Relaxed structures from a DFT study of Sr on Ta's site in LiTaO3 (R3c)

They can include metastable forms and reference structures, such as a clean host or a free molecule. Learned potentials proposed many of the starting structures, and made any amorphous part.

A periodic cell (Li38O114SrTa37, charge -3), relaxed in r2SCAN:
190
Lattice="7.706 10.3812 4.6005 12.8434 -1.483 -4.6005 -5.1374 11.8642 -4.6005" pbc="T T T"
Li 7.708 10.383 -9.016
O 8.501 8.862 -7.672
O 5.995 10.455 -7.672
O 8.628 11.829 -7.671
Li 5.173 8.887 -6.849
Li 10.271 8.932 -6.848
Li 7.681 13.324 -6.848
Ta 10.266 5.941 -6.178
Ta 2.584 10.387 -6.177
Ta 10.275 14.817 -6.177
Sr 7.708 10.382 -5.988
O 12.208 3.002 -5.218
O 9.261 4.616 -5.214
O 6.753 5.703 -5.215
O 11.915 5.707 -5.22
O 4.323 7.375 -5.159
O 9.65 7.46 -5.202
O 12.006 8.953 -5.159
O 1.556 9.078 -5.22
O -0.932 10.176 -5.218
O 4.208 10.161 -5.202
O 1.939 11.921 -5.215
O 12.238 11.894 -5.215
O 4.134 13.549 -5.214
O 9.269 13.525 -5.201
O 11.926 14.609 -5.215
O 6.797 14.819 -5.16
O 9.655 16.363 -5.221
O 11.85 17.969 -5.217
O 6.511 8.644 -5.138
O 9.812 10.213 -5.138
O 6.804 12.29 -5.14
Li 7.739 7.328 -4.552
Li 10.337 11.934 -4.552
Li 10.284 2.968 -4.535
Li 2.51 7.431 -4.515
Li 12.863 7.354 -4.516
Li 0.001 11.857 -4.535
Li 5.052 11.884 -4.55
Li 12.841 16.318 -4.534
Li 7.753 16.36 -4.516
Ta 10.273 -0.011 -3.869
Ta 7.701 4.435 -3.872
Ta 12.865 4.448 -3.883
Ta -0.009 8.882 -3.883
Ta 5.174 8.851 -3.876
Ta 10.3 8.951 -3.876
Ta 7.651 13.343 -3.875
Ta 12.861 13.349 -3.873
Ta -2.575 13.356 -3.869
Ta 2.562 13.36 -3.872
Ta 10.268 17.815 -3.883
Ta 15.426 17.8 -3.868
O 8.593 -0.182 -2.924
O 5.813 1.536 -2.914
O 10.909 1.555 -2.914
O 3.584 3.117 -2.929
O 8.703 3.147 -2.906
O 13.856 3.119 -2.918
O 11.195 4.249 -2.938
O 6.049 4.252 -2.922
O 3.2 5.939 -2.881
O 8.328 6.001 -2.936
O 13.521 5.964 -2.916
O 11.348 7.528 -2.908
O 0.976 7.557 -2.916
O -1.655 8.69 -2.918
O 3.417 8.657 -2.908
O 8.619 8.701 -2.937
O 13.81 8.7 -2.881
O 0.653 10.429 -2.938
O 5.797 10.433 -2.937
O 16.061 10.443 -2.929
O -1.536 12.023 -2.914
O 3.605 12.035 -2.935
O 8.708 12.011 -2.937
O 13.846 12.01 -2.922
O 0.945 13.138 -2.906
O 11.192 13.109 -2.936
O 16.316 13.164 -2.914
O -1.884 14.897 -2.924
O 3.229 14.884 -2.922
O 13.476 14.861 -2.906
O 8.36 14.962 -2.908
O 0.995 16.446 -2.914
O 16.414 16.431 -2.924
O 6.114 16.508 -2.881
O 11.276 16.468 -2.939
O 3.479 17.585 -2.929
O 8.628 17.625 -2.916
O 13.752 17.568 -2.913
O 10.924 19.338 -2.918
O 6.051 7.545 -2.756
O 10.992 10.365 -2.756
O 6.08 13.235 -2.757
Li 0.002 5.921 -2.252
Li 10.275 5.941 -2.281
Li 15.424 5.938 -2.252
Li 2.579 10.378 -2.28
Li 10.27 14.824 -2.28
Li 7.698 19.285 -2.252
Li 7.733 1.499 -2.248
Li 5.111 5.901 -2.215
Li 7.708 10.381 -2.23
Li 12.885 10.373 -2.215
Li 0.003 14.8 -2.248
Li 15.387 14.844 -2.248
Li 5.126 14.87 -2.214
Ta 0.026 2.961 -1.568
Ta 5.142 2.961 -1.576
Ta 10.328 2.981 -1.553
Ta 2.584 7.436 -1.587
Ta 7.693 7.418 -1.576
Ta 12.822 7.417 -1.587
Ta 17.977 7.439 -1.568
Ta -0.01 11.814 -1.553
Ta 10.282 11.85 -1.576
Ta 5.15 11.877 -1.576
Ta 15.418 11.869 -1.576
Ta 2.565 16.314 -1.576
Ta 7.72 16.293 -1.587
Ta 12.808 16.349 -1.553
Ta 5.123 20.745 -1.568
O 1.712 2.786 -0.692
O 17.285 8.987 -0.692
O 4.129 19.373 -0.692
O 1.947 0.051 -0.637
O 4.172 1.632 -0.644
O 6.794 2.774 -0.612
O 4.509 4.505 -0.626
O 9.614 4.532 -0.641
O 1.548 6.084 -0.626
O 6.738 6.084 -0.573
O 11.859 6.091 -0.59
O 4.206 7.19 -0.597
O 9.362 7.226 -0.627
O 14.51 7.196 -0.627
O 1.918 8.934 -0.591
O 12.223 8.945 -0.597
O 7.069 8.955 -0.61
O 4.15 10.528 -0.626
O 9.264 10.542 -0.609
O 14.397 10.549 -0.626
O 19.537 10.558 -0.636
O 6.792 11.65 -0.61
O 1.69 11.656 -0.642
O 11.915 11.691 -0.574
O 17.055 11.694 -0.646
O 4.472 13.371 -0.573
O 9.615 13.392 -0.627
O 14.754 13.395 -0.612
O 1.577 14.977 -0.611
O 6.696 15.011 -0.597
O 11.821 14.957 -0.641
O 4.219 16.091 -0.626
O 9.35 16.122 -0.591
O 1.899 17.82 -0.645
O 7.066 17.866 -0.627
O 1.642 20.538 -0.637
Li 7.724 4.449 0.044
Li 2.586 4.461 0.026
Li 5.137 8.888 0.042
Li 10.286 8.9 0.041
Li 15.396 8.905 0.026
Li 2.563 13.333 0.044
Li 7.702 13.355 0.042
Li 12.837 13.361 0.043
Li 5.143 17.777 0.026
Ta 5.149 5.931 0.74
Ta 10.268 5.937 0.714
Ta 2.579 10.386 0.715
Ta 7.708 10.382 0.735
Ta 12.841 10.39 0.74
Ta 5.134 14.823 0.74
Ta 10.277 14.821 0.714
O 3.499 5.733 1.69
O 5.788 7.467 1.678
O 10.921 7.481 1.655
O 3.589 9.05 1.656
O 8.705 9.052 1.681
O 13.839 9.061 1.69
O 6.058 10.184 1.681
O 11.193 10.176 1.678
O 8.362 11.91 1.681
O 6.144 13.503 1.678
O 8.614 14.615 1.656
O 5.786 16.352 1.69
Li 7.702 7.405 2.358
Li 5.135 11.874 2.358
Li 10.287 11.864 2.358

A periodic cell (Li38O114SrTa37, charge -1, atomic moments summing to 1.7 μB), relaxed in r2SCAN:
190
Lattice="7.706 10.3812 4.6005 12.8434 -1.483 -4.6005 -5.1374 11.8642 -4.6005" pbc="T T T"
Li 7.695 10.387 -8.974
O 6.001 10.462 -7.661
O 8.455 8.874 -7.602
O 8.63 11.791 -7.618
Li 5.152 8.865 -6.928
Li 7.69 13.344 -6.914
Li 10.243 8.95 -6.827
Ta 10.279 5.94 -6.162
Ta 2.6 10.381 -6.162
Ta 10.283 14.813 -6.164
Sr 7.635 10.402 -5.929
O 12.225 3.003 -5.211
O 9.29 4.6 -5.203
O 6.802 5.69 -5.235
O 11.938 5.7 -5.214
O 4.502 7.443 -5.188
O 9.653 7.452 -5.19
O 6.42 8.531 -5.239
O 11.995 8.962 -5.154
O 1.577 9.061 -5.205
O -0.912 10.167 -5.214
O 4.237 10.182 -5.189
O 1.935 11.906 -5.201
O 12.235 11.894 -5.206
O 6.778 12.453 -5.236
O 4.11 13.516 -5.232
O 9.291 13.513 -5.168
O 6.78 14.649 -5.185
O 11.94 14.616 -5.206
O 9.654 16.354 -5.202
O 11.856 17.968 -5.214
O 9.766 10.197 -5.15
Li 10.301 2.94 -4.586
Li 10.343 11.9 -4.555
Li 12.87 16.33 -4.59
Li 7.763 7.295 -4.524
Li 2.524 7.428 -4.496
Li 12.869 7.357 -4.512
Li -0.002 11.864 -4.542
Li 5.023 11.922 -4.527
Li 7.739 16.367 -4.491
Ta 10.262 -0.029 -3.887
Ta 7.694 4.437 -3.89
Ta 12.849 4.441 -3.858
Ta 0.004 8.907 -3.858
Ta 10.296 8.95 -3.88
Ta 12.86 13.32 -3.892
Ta 2.551 13.355 -3.862
Ta 10.273 17.816 -3.884
Ta 15.459 17.811 -3.873
Ta 5.097 8.896 -3.775
Ta -2.584 13.344 -3.844
Ta 7.759 13.4 -3.767
O 10.897 1.56 -2.965
O 8.599 8.697 -2.964
O 5.891 10.457 -3.019
O 8.702 11.971 -2.954
O 13.764 17.539 -2.968
O 8.595 -0.193 -2.921
O 5.81 1.531 -2.908
O 3.593 3.134 -2.928
O 8.695 3.122 -2.907
O 13.86 3.118 -2.9
O 6.061 4.247 -2.926
O 11.205 4.243 -2.909
O 3.212 5.983 -2.921
O 8.327 5.991 -2.936
O 13.528 5.962 -2.918
O 11.347 7.538 -2.901
O 0.991 7.561 -2.909
O -1.634 8.698 -2.896
O 3.419 8.694 -2.91
O 13.823 8.688 -2.888
O 0.675 10.435 -2.923
O 16.071 10.437 -2.942
O -1.526 12.017 -2.905
O 3.636 12.034 -2.942
O 13.851 12.004 -2.925
O 0.943 13.136 -2.894
O 11.2 13.117 -2.928
O 16.337 13.152 -2.924
O 13.507 14.848 -2.907
O -1.889 14.889 -2.907
O 3.243 14.869 -2.923
O 8.413 14.959 -2.903
O 1.011 16.45 -2.919
O 16.443 16.436 -2.921
O 6.17 16.477 -2.919
O 11.289 16.483 -2.91
O 3.508 17.566 -2.935
O 8.634 17.62 -2.906
O 10.929 19.332 -2.908
O 6.056 7.585 -2.765
O 10.994 10.378 -2.773
O 6.128 13.225 -2.769
Li 10.277 5.946 -2.275
Li 15.433 5.937 -2.25
Li 0.01 14.81 -2.261
Li 10.309 14.845 -2.256
Li 15.443 14.823 -2.269
Li 7.707 19.294 -2.253
Li 7.7 1.466 -2.246
Li 0.001 5.916 -2.242
Li 5.119 5.909 -2.219
Li 2.576 10.41 -2.244
Li 7.743 10.364 -2.178
Li 12.897 10.356 -2.221
Li 5.148 14.876 -2.238
Ta 10.239 2.939 -1.613
Ta 0.032 2.951 -1.559
Ta 5.142 2.956 -1.564
Ta 2.558 7.39 -1.551
Ta 7.71 7.411 -1.567
Ta 12.827 7.413 -1.59
Ta 17.995 7.428 -1.571
Ta 10.331 11.843 -1.555
Ta 5.16 11.894 -1.56
Ta 15.424 11.856 -1.582
Ta 2.581 16.308 -1.575
Ta 12.88 16.285 -1.63
Ta 5.139 20.756 -1.564
Ta -0.005 11.809 -1.547
Ta 7.718 16.348 -1.546
O 1.705 2.77 -0.662
O 17.293 8.976 -0.693
O 4.175 10.517 -0.654
O 17.063 11.679 -0.664
O 1.932 17.819 -0.657
O 4.149 19.387 -0.667
O 1.955 0.039 -0.613
O 4.165 1.637 -0.635
O 6.798 2.766 -0.605
O 4.51 4.504 -0.622
O 9.656 4.49 -0.636
O 1.575 6.061 -0.608
O 6.738 6.087 -0.585
O 11.868 6.078 -0.601
O 4.212 7.189 -0.611
O 9.379 7.205 -0.637
O 14.515 7.191 -0.621
O 1.931 8.928 -0.601
O 12.233 8.945 -0.596
O 7.096 8.953 -0.609
O 9.283 10.549 -0.609
O 14.408 10.543 -0.62
O 19.549 10.55 -0.633
O 1.699 11.649 -0.646
O 6.806 11.64 -0.614
O 11.936 11.693 -0.566
O 4.496 13.367 -0.579
O 9.635 13.404 -0.638
O 14.768 13.388 -0.619
O 1.584 14.973 -0.613
O 6.72 15.011 -0.607
O 11.847 15.004 -0.635
O 4.24 16.084 -0.629
O 9.365 16.134 -0.602
O 7.052 17.865 -0.606
O 1.657 20.539 -0.632
Li 10.298 8.899 0.045
Li 15.407 8.89 0.026
Li 2.576 13.331 0.043
Li 2.595 4.431 0.053
Li 7.733 4.444 0.053
Li 5.154 8.882 0.055
Li 7.718 13.35 0.056
Li 12.854 13.363 0.065
Li 5.132 17.782 0.053
Ta 5.151 5.924 0.741
Ta 10.295 5.932 0.715
Ta 2.591 10.376 0.715
Ta 7.726 10.381 0.746
Ta 5.156 14.837 0.747
Ta 10.28 14.824 0.716
Ta 12.865 10.371 0.753
O 3.507 5.725 1.702
O 5.795 7.463 1.675
O 10.935 7.462 1.667
O 3.605 9.047 1.651
O 8.725 9.047 1.684
O 13.854 9.052 1.705
O 6.075 10.183 1.682
O 11.208 10.17 1.685
O 8.381 11.914 1.682
O 6.165 13.508 1.674
O 8.637 14.624 1.668
O 5.805 16.358 1.692
Li 7.717 7.395 2.349
Li 5.147 11.873 2.342
Li 10.301 11.869 2.365

A periodic cell (Li38O114SrTa37, charge +1), relaxed in r2SCAN:
190
Lattice="7.706 10.3812 4.6005 12.8434 -1.483 -4.6005 -5.1374 11.8642 -4.6005" pbc="T T T"
Li 7.715 10.36 -8.947
O 8.479 8.851 -7.666
O 6.051 10.488 -7.586
O 8.672 11.719 -7.535
Li 10.328 8.968 -7.168
Li 5.152 8.846 -7.144
Li 7.676 13.223 -6.814
Ta 2.584 10.408 -6.152
Ta 10.261 5.975 -6.142
Ta 10.26 14.832 -6.147
Sr 7.738 10.185 -5.88
O 6.821 5.683 -5.265
O 4.86 7.608 -5.317
O 6.125 8.404 -5.328
O 11.478 9.348 -5.341
O 10.169 10.068 -5.345
O 12.193 11.96 -5.275
O 12.198 3.034 -5.212
O 9.281 4.619 -5.2
O 11.917 5.751 -5.196
O 1.571 9.087 -5.176
O -0.945 10.178 -5.215
O 1.908 11.938 -5.194
O 4.156 13.533 -5.225
O 9.286 13.527 -5.171
O 11.927 14.66 -5.202
O 6.788 14.776 -5.156
O 9.647 16.389 -5.188
O 11.833 18 -5.197
O 9.572 7.473 -5.147
O 4.194 10.212 -5.112
O 6.892 12.189 -5.15
Li -0.083 11.9 -4.747
Li 12.878 16.377 -4.722
Li 10.268 2.951 -4.564
Li 5.111 11.917 -4.566
Li 7.658 7.226 -4.479
Li 10.355 11.967 -4.512
Li 7.738 16.351 -4.513
Li 12.947 7.256 -4.402
Li 2.379 7.428 -4.438
Ta 12.848 13.272 -3.952
Ta 2.656 13.399 -3.956
Ta 7.707 4.432 -3.861
Ta 12.837 4.426 -3.851
Ta -0.034 8.878 -3.895
Ta 7.649 13.324 -3.885
Ta -2.625 13.41 -3.889
Ta 15.471 17.774 -3.918
Ta 10.3 -0.018 -3.832
Ta 10.277 17.808 -3.844
Ta 10.227 8.804 -3.693
Ta 5.027 9.014 -3.674
O -1.475 12.081 -3.06
O 3.593 3.179 -2.957
O 8.464 8.804 -3.036
O 8.727 11.992 -2.967
O 3.25 14.909 -2.952
O 13.764 17.509 -3.032
O 3.475 17.598 -2.961
O 8.616 -0.188 -2.887
O 5.788 1.556 -2.934
O 10.917 1.569 -2.906
O 8.703 3.147 -2.898
O 13.818 3.13 -2.873
O 6.047 4.287 -2.935
O 11.169 4.272 -2.924
O 3.208 6.045 -2.948
O 8.286 6.045 -2.942
O 13.502 5.968 -2.903
O 11.295 7.492 -2.917
O 0.973 7.57 -2.905
O -1.657 8.714 -2.893
O 3.366 8.739 -2.889
O 13.72 8.675 -2.947
O 0.608 10.43 -2.865
O 16.026 10.441 -2.933
O 5.859 10.492 -2.915
O 13.842 12.003 -2.947
O 3.58 12.061 -2.922
O 11.21 13.103 -2.945
O 16.327 13.156 -2.895
O 0.956 13.274 -2.931
O 13.573 14.804 -2.942
O -1.919 14.939 -2.926
O 8.342 14.952 -2.901
O 16.437 16.437 -2.924
O 0.992 16.49 -2.933
O 6.116 16.535 -2.892
O 11.282 16.506 -2.858
O 8.621 17.642 -2.906
O 10.921 19.344 -2.879
O 6.02 7.631 -2.802
O 10.912 10.331 -2.801
O 6.057 13.227 -2.785
Li 7.709 1.508 -2.319
Li 5.09 5.933 -2.254
Li 10.247 14.835 -2.282
Li -0.028 14.949 -2.314
Li 7.682 19.299 -2.256
Li -0.033 5.931 -2.248
Li 10.224 5.904 -2.217
Li 15.43 5.937 -2.238
Li 2.516 10.417 -2.196
Li 12.855 10.366 -2.221
Li 15.513 14.811 -2.234
Li 5.147 14.91 -2.224
Li 7.702 10.458 -2.122
Ta 0.094 12.027 -1.796
Ta 12.963 16.15 -1.746
Ta -0.012 2.973 -1.569
Ta 5.141 3.002 -1.582
Ta 10.344 3.01 -1.574
Ta 17.986 7.455 -1.558
Ta 10.27 11.885 -1.561
Ta 15.415 11.87 -1.555
Ta 2.581 16.314 -1.599
Ta 7.713 16.295 -1.599
Ta 5.111 20.783 -1.586
Ta 2.521 7.393 -1.526
Ta 7.643 7.425 -1.54
Ta 12.887 7.413 -1.53
Ta 5.112 11.961 -1.529
O 4.134 1.689 -0.69
O 1.669 2.807 -0.652
O 9.62 4.548 -0.655
O 9.343 7.27 -0.674
O 1.922 17.839 -0.699
O 4.143 19.383 -0.703
O 1.928 0.063 -0.629
O 6.804 2.794 -0.638
O 4.493 4.542 -0.631
O 1.555 6.06 -0.594
O 6.702 6.117 -0.59
O 11.848 6.107 -0.612
O 4.184 7.232 -0.608
O 14.516 7.244 -0.589
O 1.882 8.933 -0.596
O 12.21 8.944 -0.611
O 7.048 8.986 -0.608
O 17.309 8.988 -0.638
O 14.393 10.539 -0.621
O 4.086 10.563 -0.648
O 9.237 10.58 -0.61
O 19.549 10.576 -0.599
O 1.562 11.632 -0.636
O 6.758 11.685 -0.59
O 11.91 11.675 -0.608
O 17.043 11.67 -0.628
O 4.436 13.413 -0.553
O 9.637 13.436 -0.641
O 14.752 13.393 -0.599
O 1.575 14.981 -0.646
O 6.683 15.025 -0.596
O 11.846 15.074 -0.638
O 4.218 16.111 -0.62
O 9.347 16.15 -0.605
O 7.064 17.876 -0.61
O 1.637 20.557 -0.631
Li 7.712 4.484 0.033
Li 5.149 17.788 0.014
Li 2.594 4.444 0.063
Li 5.113 8.924 0.082
Li 10.277 8.93 0.073
Li 15.429 8.94 0.065
Li 2.554 13.346 0.099
Li 7.697 13.379 0.055
Li 12.823 13.367 0.073
Ta 5.105 5.953 0.748
Ta 10.268 5.96 0.713
Ta 2.559 10.385 0.727
Ta 12.85 10.393 0.738
Ta 10.262 14.872 0.72
Ta 7.687 10.411 0.754
Ta 5.136 14.876 0.762
O 10.905 7.509 1.636
O 3.473 5.754 1.703
O 5.757 7.493 1.674
O 3.554 9.076 1.676
O 8.688 9.075 1.678
O 13.839 9.082 1.723
O 6.031 10.211 1.687
O 11.19 10.191 1.674
O 8.353 11.944 1.685
O 6.14 13.532 1.691
O 8.629 14.652 1.675
O 5.782 16.385 1.717
Li 7.691 7.411 2.327
Li 10.301 11.904 2.339
Li 5.106 11.891 2.379

A periodic cell (Li38O114SrTa37, charge +3), relaxed in r2SCAN with forces of up to 0.14 eV/Å left:
190
Lattice="7.706 10.3812 4.6005 12.8434 -1.483 -4.6005 -5.1374 11.8642 -4.6005" pbc="T T T"
Li 7.608 10.449 -8.971
O 6.013 10.529 -7.631
O 8.606 11.711 -7.588
O 8.193 8.725 -7.328
Li 7.633 13.349 -7.21
Li 5.017 9.012 -7.069
Li 10.27 8.938 -6.717
O 7.218 8.144 -6.417
Ta 10.272 5.923 -6.171
Ta 2.582 10.363 -6.194
Ta 10.239 14.779 -6.179
Sr 7.494 10.607 -5.778
O 4.348 10.14 -5.308
O 6.762 12.817 -5.344
O 4.067 13.499 -5.266
O 6.705 14.299 -5.295
O 12.212 2.989 -5.195
O 9.264 4.596 -5.226
O 6.79 5.738 -5.237
O 11.928 5.672 -5.226
O 9.689 7.437 -5.192
O 4.589 7.516 -5.202
O 11.962 8.989 -5.168
O 1.622 9.055 -5.19
O -0.889 10.169 -5.236
O 9.658 10.173 -5.172
O 1.931 11.885 -5.203
O 12.238 11.907 -5.187
O 11.913 14.579 -5.237
O 9.655 16.331 -5.182
O 11.891 17.959 -5.213
O 9.288 13.485 -5.128
Li 10.285 2.918 -4.709
Li 12.718 16.23 -4.731
Li 2.51 7.367 -4.555
Li 10.366 11.857 -4.552
Li 7.882 7.226 -4.478
Li 12.837 7.366 -4.542
Li -0.024 11.863 -4.529
Li 4.98 11.957 -4.503
Li 7.806 16.473 -4.443
Ta 15.562 17.613 -4.229
Ta 10.214 -0.022 -3.915
Ta 7.619 4.467 -3.944
Ta 10.295 8.98 -3.888
Ta 2.521 13.317 -3.901
Ta 12.846 13.36 -3.883
Ta 10.263 17.841 -3.944
Ta 12.816 4.445 -3.848
Ta 0.011 8.931 -3.842
Ta 4.945 8.893 -3.793
Ta -2.613 13.309 -3.834
Ta 7.853 13.394 -3.674
O 5.901 10.461 -3.162
O 10.835 1.592 -3.039
O 8.334 5.963 -2.952
O 6.153 7.652 -2.998
O 8.613 8.69 -2.977
O 16.049 10.44 -2.96
O 3.633 12.026 -2.971
O 16.328 13.153 -2.953
O 16.434 16.442 -2.974
O 1.029 16.469 -2.958
O 10.898 19.365 -2.958
O 8.569 -0.187 -2.935
O 5.784 1.53 -2.909
O 3.566 3.142 -2.916
O 8.588 3.086 -2.944
O 13.829 3.105 -2.89
O 6.028 4.248 -2.936
O 11.19 4.236 -2.867
O 3.206 6.016 -2.947
O 13.511 5.953 -2.915
O 11.338 7.547 -2.91
O 1 7.574 -2.901
O -1.634 8.699 -2.908
O 13.818 8.689 -2.889
O 0.672 10.452 -2.924
O 8.714 11.923 -2.93
O -1.545 12.002 -2.894
O 13.841 12.033 -2.938
O 0.928 13.146 -2.903
O 11.205 13.148 -2.902
O 3.252 14.843 -2.924
O -1.938 14.87 -2.91
O 8.462 14.968 -2.903
O 13.495 14.954 -2.941
O 6.207 16.451 -2.949
O 11.405 16.578 -2.927
O 3.513 17.568 -2.94
O 8.662 17.605 -2.914
O 3.41 8.781 -2.837
O 10.996 10.416 -2.808
O 6.159 13.196 -2.816
O 13.968 17.85 -2.713
Li 7.632 1.427 -2.259
Li 5.122 5.937 -2.251
Li 15.415 5.94 -2.303
Li 10.279 5.961 -2.287
Li 12.902 10.368 -2.283
Li -0.035 14.826 -2.275
Li 5.194 14.84 -2.267
Li 15.425 14.836 -2.322
Li 7.712 19.276 -2.252
Li -0.043 5.926 -2.239
Li 7.711 10.327 -2.182
Li 2.534 10.464 -2.188
Li 10.326 14.861 -2.222
Ta 10.062 2.952 -1.738
Ta 2.61 16.203 -1.668
Ta 5.226 20.851 -1.651
Ta -0.001 2.941 -1.558
Ta 5.11 2.947 -1.556
Ta 7.716 7.41 -1.605
Ta 12.81 7.428 -1.617
Ta 18.012 7.418 -1.6
Ta 5.156 11.873 -1.591
Ta 15.415 11.878 -1.621
Ta 12.796 16.259 -1.555
Ta 2.507 7.352 -1.52
Ta -0.009 11.839 -1.542
Ta 10.347 11.848 -1.53
Ta 7.721 16.359 -1.535
O 6.683 6.112 -0.661
O 14.523 7.182 -0.651
O 17.306 8.951 -0.694
O 4.176 10.517 -0.669
O 1.694 11.634 -0.656
O 6.81 11.607 -0.655
O 17.048 11.671 -0.704
O 14.736 13.404 -0.655
O 1.911 -0.029 -0.566
O 4.126 1.623 -0.638
O 1.664 2.727 -0.647
O 6.772 2.763 -0.603
O 4.476 4.489 -0.613
O 9.672 4.452 -0.627
O 1.568 6.03 -0.582
O 11.865 6.083 -0.606
O 4.206 7.192 -0.638
O 9.354 7.175 -0.639
O 1.916 8.905 -0.581
O 7.095 8.933 -0.626
O 12.223 8.94 -0.589
O 9.304 10.541 -0.605
O 14.41 10.543 -0.629
O 19.528 10.542 -0.638
O 11.951 11.691 -0.561
O 4.517 13.363 -0.628
O 9.638 13.408 -0.622
O 1.576 14.993 -0.622
O 6.722 15.01 -0.627
O 11.846 14.99 -0.605
O 4.229 16.102 -0.648
O 9.384 16.117 -0.623
O 1.838 17.774 -0.63
O 7.087 17.878 -0.614
O 4.247 19.378 -0.644
O 1.689 20.528 -0.598
Li 7.684 4.475 -0.011
Li 5.152 8.875 0.04
Li 10.277 8.878 -0.002
Li 15.417 8.878 -0.037
Li 2.57 13.314 0.023
Li 7.697 13.332 0.05
Li 2.564 4.383 0.056
Li 12.841 13.335 0.106
Li 5.246 17.719 0.072
Ta 5.104 5.918 0.714
Ta 10.318 5.914 0.705
Ta 2.588 10.368 0.71
Ta 7.737 10.394 0.725
Ta 12.916 10.375 0.706
Ta 5.151 14.824 0.723
Ta 10.226 14.826 0.757
O 3.496 5.713 1.712
O 5.79 7.456 1.652
O 10.931 7.451 1.665
O 8.751 9.047 1.661
O 13.85 9.049 1.718
O 3.622 9.053 1.655
O 6.1 10.168 1.686
O 11.217 10.2 1.685
O 8.372 11.928 1.661
O 6.153 13.502 1.659
O 8.606 14.65 1.693
O 5.792 16.355 1.662
Li 7.719 7.411 1.875
Li 5.129 11.863 2.317
Li 10.28 11.928 2.36
